At the r2SCAN level, the (11-20) facet of silver subfluoride (Ag<sub>2</sub>F) (5.9 Å thick) shows a work function Φ of 4.6 eV.
At the HSE06 level, the point defect V<sub>O</sub><sup>×</sup> (next to 1 Hf) in Pb<sub>2</sub>HfTiO<sub>6</sub> in P4mm (30-atom host supercell) shows a calculated largest energy gap near the Fermi level of 1.657 eV and a calculated energy gap between occupied and unoccupied states of 1.545 eV.
At the LDA level, the (110) facet of CsCl-type VMn (6.0 Å thick) (remark: doubtful) shows a work function Φ of 5.1 eV.
According to r2SCAN+D3(BJ), KO3Cl phase II in R3m has a volume per atom of 16 A^3/atom. In experiments on KO3Cl (P21/m), the volume is 17.05 Å³/atom (diffraction).